formula, space group, case, method, result
silver mercury gallium selenide AgHgGaSe3, "C222_1, orthorhombic", "pH: 7, window: potential", "a Pourbaix diagram (r2SCAN, with tabulated energies of ions and oxides)", "ΔG_pbx (pH 7, 0 V) 0.00 eV per atom; fraction of atoms, not counting oxygen and hydrogen, that pass into solution or the gas phase at pH 7 and a potential of 0 V 0.0 %; Pilling–Bedworth ratio for the O-containing solids formed at pH 7 and 0 V 0.0; lower bound of the Pourbaix stability window at pH 7 -0.02 V; anodic stability limit in aqueous solution at pH 7 0.20 V"
U3ON2, C2/m, pH: 7, "a Pourbaix diagram (r2SCAN, with tabulated energies of ions and oxides)", "ΔG_pbx (pH 7, 0 V) 1.84 eV per atom; fraction of atoms, not counting oxygen and hydrogen, that pass into solution or the gas phase at pH 7 and a potential of 0 V 40 %; Pilling–Bedworth ratio for the O-containing solids formed at pH 7 and 0 V 1.4"